{"compound": "Rb2Ag4Mn2O5", "space_group": "P21/c, monoclinic", "method": "PBE+U", "largest local magnetic moment (spin contribution) [μ_B]": 4.520}
{"compound": "Pd2Si", "space_group": "I4/mmm, tetragonal", "method": "LDA", "atomic volume [Å³/atom]": 15, "experiment": "Pd2Si (P-62m): volume = 13.94 Å³/atom (diffraction)"}
{"compound": "ordered Sr0.5Ca0.5Br2", "space_group": "P4/nmm, tetragonal", "method": "r²SCAN+rVV10", "remark": "doubtful: it includes the strain energy of another functional's geometry", "formation energy per atom [eV per atom]": -2.3}
{"compound": "TaNbO5", "space_group": "Cm, monoclinic", "method": "GGA-PBE", "lattice parameter along the a axis [Å]": 13.01, "length of lattice vector b [Å]": 3.859, "c lattice constant [Å]": 3.962, "calculated density [g/cm^3]": 5.910, "avg. NN distance r_NN [Å]": 1.876, "conventional unit cell angle β [degrees]": 90.55}
{"compound": "K4ZnBiAs", "space_group": "R3m", "system": "+0.5% biaxial strain in the (10-10) plane", "method": "r²SCAN", "strain energy E_s [meV/atom]": 0.210, "average in-plane normal stress (+ tensile, − compressive) [GPa]": 0.164}
{"compound": "ordered SrGa1.5Al2.5", "space_group": "P2, monoclinic", "system": "[001] axis strained uniaxially by -3.6%", "method": "GGA-PBEsol", "density of electronic states g(E) within roughly 0.2 eV on either side of the Fermi level [states/eV per atom]": 0.231, "strain energy E_s [meV/atom]": 8.819, "uniaxial stress (tension positive) [GPa]": -3.723}
{"compound": "GeGa2Te4", "space_group": "R-3m, rhombohedral", "method": "r²SCAN+D3(BJ)", "atomic volume [Å³/atom]": 27}
{"compound": "ordered In0.5Ga0.25Al0.25N", "space_group": "P3m1, trigonal", "system": "biaxially strained by +1% in the (11-20) plane", "method": "GGA-PBE", "lattice parameter along the a axis [Å]": 3.387, "c lattice constant [Å]": 11.17, "calculated density [g/cm^3]": 5.771, "avg. NN distance r_NN [Å]": 2.000, "distance from indium to the closest atom in its first coordination shell [Å]": 2.128, "maximum first-shell bond length around indium [Å]": 2.222}
{"compound": "CoFe2CrO6", "space_group": "C2/m, monoclinic", "method": "PBE+U", "largest local magnetic moment (spin contribution) [μ_B]": 4.240}
{"compound": "ordered Hg0.5Zn0.5S", "space_group": "P3m1, trigonal", "method": "GGA-PBEsol", "lattice parameter along the a axis [Å]": 3.948, "c lattice constant [Å]": 6.580, "calculated density [g/cm^3]": 6.173, "avg. NN distance r_NN [Å]": 2.378}
{"compound": "BiTaTe4", "space_group": "Pmn21, orthorhombic", "system": "biaxially strained by -0.8% in the (001) plane", "method": "CHGNet 0.3.0+D3(BJ) (machine-learned potential)", "atomic volume [Å³/atom]": 30}
{"compound": "VTaCSi", "space_group": "R3m, rhombohedral", "method": "GGA-PBEsol", "density of electronic states g(E) within roughly 0.2 eV on either side of the Fermi level [states/eV per atom]": 0.893, "mean magnitude of the group velocity on the Fermi surface [10⁵ m/s]": 3.496}
{"compound": "ordered Cd0.2Zn0.8S0.8Se0.2", "space_group": "R3m, rhombohedral", "system": "sheared by +6.75% between the [1-100] and [0001] axes", "method": "GGA-PBE", "remark": "doubtful: the differences between the cells may be largely numerical noise or rounding", "conduction-band effective mass [m₀]": 0.14}
{"compound": "NbWSe4", "system": "sheet, at the lattice parameters of NbWS4", "method": "r²SCAN", "workfunction [eV]": 5.5}
{"compound": "GeSi2N4", "space_group": "Pm, monoclinic", "system": "[001] axis strained uniaxially by -1%", "method": "GFN1-xTB (tight binding)", "atomic volume [Å³/atom]": 12}
{"compound": "K6CO", "space_group": "P-6m2, hexagonal", "method": "MACE-MPA-0 (machine-learned potential)", "remark": "without LO-TO splitting", "ω_max(Γ) [cm^-1]": 272}
{"compound": "Ti6InPb", "space_group": "P-6m2, hexagonal", "method": "PET-OMAD-S (machine-learned potential)", "remark": "without LO-TO splitting", "ω_max(Γ) [cm^-1]": 260}
{"compound": "WMo2Si6", "space_group": "C222", "system": "+1.6% uniaxial strain along [010]", "method": "TPSS", "strain energy E_s [meV/atom]": 4.059, "uniaxial stress (tension positive) [GPa]": 6.057}
{"compound": "ZnBi2O6", "space_group": "P42/mnm, tetragonal", "system": "biaxially strained by +2% in the (001) plane", "method": "GGA-PBE", "atomic volume [Å³/atom]": 14}
{"compound": "ordered Zr0.5Ti0.5O2", "space_group": "Cm, monoclinic", "system": "uniaxial strain ∥ [010]: +1.6%, transverse dimensions constant", "method": "LDA", "remark": "doubtful", "conduction-band effective mass [m₀]": 4.15}
{"compound": "ordered Cd0.5Zn0.5Te", "space_group": "I-42d, tetragonal", "method": "GGA-PBE", "lattice parameter along the a axis [Å]": 6.413, "c lattice constant [Å]": 12.71, "calculated density [g/cm^3]": 5.500, "avg. NN distance r_NN [Å]": 2.728}
{"compound": "Ti4Pd7Ge6", "space_group": "Im-3m, cubic", "method": "GGA-PBEsol", "formation energy per atom [eV per atom]": -0.6}
{"compound": "Na2KAlF6", "space_group": "Fm-3m, cubic", "method": "GGA-PBEsol", "atomic volume [Å³/atom]": 15}
{"compound": "PtNi3Ge2Si2", "space_group": "Pm, monoclinic", "system": "under biaxial strain of +4.5% in the (001) plane, other dimensions fixed", "method": "RPBE", "density of electronic states g(E) within roughly 0.2 eV on either side of the Fermi level [states/eV per atom]": 0.320}